When ferruccite (sodium tetrafluoroborate) (+1% biaxial strain in the (100) plane) is calculated with SevenNet-0+D3(BJ) (machine-learned potential), the volume is 12 Å^3/atom. In experiments on unstrained NaBF4 (Cmcm), the volume is 12.11 Å³/atom (diffraction).
We ran PBEsol on In3GaSb2As2 (space group P-4m2) and found that its ρ is 5.613 g cm⁻³, its mean nearest-neighbor separation is 2.650 Å, its unit-cell parameter a is 4.384 Å, its lattice constant c is 24.86 Å and its average of the 4 shortest interatomic distances from the Sb site is 2.750 Å.
We ran r2SCAN on rocksalt zirconium carbide and found that its unit-cell parameter a is 4.713 Å, its ρ is 6.550 g cm⁻³, its mean nearest-neighbor separation is 2.357 Å, its shortest C–X distance (X in the first shell) is 2.357 Å and its longest C bond length in the first coordination shell is 2.357 Å. Measurements on ZrC (Fm-3m) find a = 4.692 Å (before irradiation) and a density of 6.51 g/cm³ (cubic, NaCl-type, X-ray density).
We ran SevenNet-0 (machine-learned potential) on the copper cobalt oxide Cu$_{3}$Co$_{3}$O$_{8}$ (space group R$\bar{3}$m, rhombohedral) and found that its elastic stiffness coefficient c$_{11}$ is 72.55 GPa, its elastic stiffness coefficient c$_{12}$ is 159.6 GPa, its elastic stiffness coefficient c$_{13}$ is 90.75 GPa, its elastic stiffness coefficient c$_{33}$ is 159.1 GPa and its elastic stiffness coefficient c$_{44}$ is 12.86 GPa.
We ran PBEsol on the niobium molybdenum nitride NbMoN (space group P3m1, trigonal) and found that its density of states within about 0.2 eV of the Fermi energy is 0.598 states/eV per atom, its average v$_{F}$ is 5.497 10⁵ m/s, its Hill-averaged shear modulus G$_{H}$ is 105.0 GPa, its modulus of elasticity (Hill average) is 277.6 GPa, its elastic stiffness coefficient c$_{11}$ is 396.5 GPa and its elastic stiffness coefficient c$_{12}$ is 130.2 GPa.
When CdPbSeTe (space group P3m1, trigonal) (on the lattice of CdHgSeTe) is calculated with PBEsol, the mean nearest-neighbor separation is 2.633 Å and the average of the 4 shortest interatomic distances from the Pb site is 2.818 Å.
When V5B2Si (space group I4/mcm) (-1% uniaxial strain along [110]) is calculated with PBE, the volume is 11 Å^3/atom. In experiments on unstrained V5B2Si (I4/mcm), the volume is 11.38 Å³/atom (diffraction).
We ran PBEsol on the zirconium tungsten carbide Zr$_{4}$WC$_{5}$ (space group R$\bar{3}$m, rhombohedral) (+3% uniaxial strain along [0001]) and found that its volume is 12 Å^3/atom.
When B2 cobalt aluminide (space group Pm$\bar{3}$m, cubic) (at 9 GPa) is calculated with r2SCAN, the density of states within about 0.2 eV of the Fermi energy is 0.317 states/eV per atom, the average v$_{F}$ is 3.150 10⁵ m/s and the m.p. is 2770 K. Experiment gives CoAl (Pm-3m) at ambient pressure a melting point of 1918 K.
We ran LDA on Pt2CuAl (space group P4/mmm) (remark: without LO-TO splitting) and found that its highest Γ-point phonon frequency is 273 1/cm.
We ran PBEsol on Mg4As2Se (space group P4/mmm) and found that its density of states within about 0.2 eV of the Fermi energy is 0.415 states/eV per atom.
When Bi$_{4}$O$_{4}$SeTe (space group C2/m, monoclinic) (-1.5% uniaxial strain along [001]) is calculated with PBE (remark: doubtful: the gap is so narrow that the bands may be crossed or inverted), the calculated lowest direct bandgap is 0.194 eV.
We ran PBEsol on the zirconium platinum nickel silicide ZrPtNi$_{2}$Si$_{4}$ (space group Pm, monoclinic) (at 4 GPa) and found that its density of states within about 0.2 eV of the Fermi energy is 0.357 states/eV per atom.
We ran HSE06@PBE on Li2NbOF5 (space group P31) and found that its calculated band gap is 6.4 eV.
When LaAlGe (space group I41md) is calculated with rev-vdW-DF2, the volume is 24 Å^3/atom. As measured, it has a volume of 23.23 Å³/atom (diffraction).
We ran PBEsol on rhombohedral perovskite BiAlO$_{3}$ (-2.25% biaxial strain in the (0001) plane) and found that its calculated band gap is 2.8 eV.